Calculated properties

| Crystal | Symmetry | Case | Theory | Remark | Result | observed |
|---|---|---|---|---|---|---|
| La4PAsSb2 | P2/m | -0.5% uniaxial strain along [001] | DFT (PBEsol) | - | lowest optical phonon at the zone centre (negative if imaginary) 67.87 cm⁻¹ | - |
| La$_4$Ti$_4$SiGeO$_{18}$ | Cm | - | MACE-MPA-0 (machine-learned potential) | - | highest zone-centre vibration of the computed cell 990.7 cm⁻¹ | - |
| CoSn$_2$I$_6$ | C2/m | on the lattice of CoPb2I6 | r2SCAN meta-GGA | - | largest spin moment on one atom 2.541 μB | - |
| CdIn$_2$GeAs$_4$ | I$\bar{4}$2m | - | PET-OMAD-S (machine-learned potential) | - | lowest optical phonon at the zone centre (negative if imaginary) 47.47 cm⁻¹; mean lattice thermal conductivity at 300 K 8.015 W/(m K); lattice thermal conductivity across the c axis at 300 K 8.243 W/(m K); lattice thermal conductivity along the c axis at 300 K 7.558 W/(m K); mean lattice thermal conductivity at 300 K with a single isotope of each element 8.083 W/(m K) | - |
| Ti$_4$NiAg | P4/mmm | - | DFT (PBEsol) | - | volume 15 Å³/atom | - |
| PbZn$_2$CdSe$_2$Te$_2$ | Cm | - | DFT (PBEsol) | - | lattice constant a 15.22 Å; lattice constant b 4.249 Å; lattice constant c 6.774 Å; density 6.620 g/cm³; mean distance to the nearest neighbour 2.569 Å; β of the conventional cell 98.42 ° | - |
| CaIrPtSi2 | I-4m2 | - | HSE12 | - | lowest optical phonon at the zone centre (negative if imaginary) 111.8 cm⁻¹ | - |
| KRhSe2 | P-3m1 | - | HSE06 hybrid DFT | doubtful: it includes the strain energy of another functional's geometry | formation energy -0.9 eV/atom | - |
| Li$_2$InAlSe$_3$S | P1 | - | MACE-MPA-0 (machine-learned potential) | - | shear modulus (Hill average) 17.65 GPa; Young's modulus (Hill average) 45.04 GPa; highest zone-centre vibration of the computed cell 384.6 cm⁻¹; energy of mixing from Li2InAlSe4 and Li2InAlS4 in the I-4 structure 5.094 meV/atom; Poisson's ratio (Hill average) 0.276; longitudinal speed of sound in a polycrystal 3.971 km/s | - |
| Sc2O2S | P63/mmc | - | r2SCAN meta-GGA | - | formation energy -3.4 eV/atom | formation enthalpy -1828 kJ/mol (hexagonal, 298 K) |
| Mo$_6$N | P$\bar{3}$1m | - | HSE06 hybrid DFT | - | volume 14 Å³/atom | - |
| Zr$_2$Zn$_3$Ge | Pmm2 | - | HSE06 hybrid DFT | without LO-TO splitting | highest zone-center phonon frequency 269 cm-1 | - |
| WPt$_2$Ni | Pmmm | - | EAM (force field) | - | bulk modulus 209 GPa | - |
| cesium lead triiodide (CsPbI$_3$) | R$\bar{3}$c | - | HSE06 hybrid DFT | - | volume 50 Å³/atom | CsPbI3 (Pnma): volume 44.51 Å³/atom (295 K, diffraction) |
| YCo$_2$P$_2$ | I4/mmm | -2.4% biaxial strain in the (100) plane | DFT (PBEsol) | - | net magnetic moment 0.2 μB/atom | - |
| BaAgGe$_3$ | Fmm2 | - | MS2 | - | density of states within about 0.4 eV of the Fermi level 0.292 states/eV per atom | - |